| compound | space group | case | experimental value | functional | remark | result |
|---|---|---|---|---|---|---|
| NbSn₂Se₂S₄ | #12 | - | - | HSEsol | - | electronic DOS in a window of about ±0.2 eV centered on the Fermi energy 0.168 states/eV per atom |
| Mg₂LuTaO₆ | #146 | - | - | PBEsol | - | volume 11 A^3/atom |
| Pb4Nb2O9 | P63/m | - | - | PBEsol | doubtful | electron band mass 5.12 m0 |
| SrRhO₆Br | #149 | on the lattice of SrRhO6I | - | PBEsol | doubtful: two programs disagree under PBEsol | theoretical band gap 0.3 eV |
| Hf₃PdNi₂ | #123 | - | - | PBEsol | - | electronic DOS in a window of about ±0.2 eV centered on the Fermi energy 0.954 states/eV per atom; shear modulus (VRH average) 36.63 GPa; VRH-averaged elastic modulus E 102.3 GPa; C11 195.5 GPa; C12 141.5 GPa; C13 150.8 GPa |
| Cs4Mg2Cd2Sb3As | Fmm2 | at 2 GPa | - | PBE0-1/3 | - | theoretical direct gap Eg,dir 2.087 eV |
| Cd6TiO8 | Fm-3m | at 2 GPa | - | GW (G₀W₀@r²SCAN) | - | theoretical band gap 1.3 eV |
| MgPd₂Zn | #123 | P4/mmm order with 67% unlike pairs | - | r²SCAN+SOC | - | theoretical band gap 0.0 eV |
| Pt₂CuAl | #123 | - | - | LDA | - | volume 13 A^3/atom |
| MgIn₂HfO₆ | #148 | -1.5% uniaxial strain along [1-100], other dimensions held | - | HSE06 | - | theoretical direct gap Eg,dir 4.362 eV; harmonic average of the effective mass of holes over crystal directions 1.546 m0; strain energy 2.753 meV atom⁻¹; σ (uniaxial, tension positive) -4.291 GPa |
| Cd4SSeTe2 | P-4m2 | - | - | PBEsol | - | theoretical direct gap Eg,dir 0.417 eV |
| WV2O6 | P42/mnm | - | a = 4.621, c = 8.896 Å (diffraction), density 6.64 g/cm³ (trirutile, powder, X-ray density) | r2SCAN | - | a 4.621 Å; c 8.867 Å; ρ_calc 6.696 g/cm³; ⟨dNN⟩ 1.936 Å; minimum first-shell distance around O 1.928 Å; distance from oxygen to the furthest atom in its first coordination sphere 2.014 Å |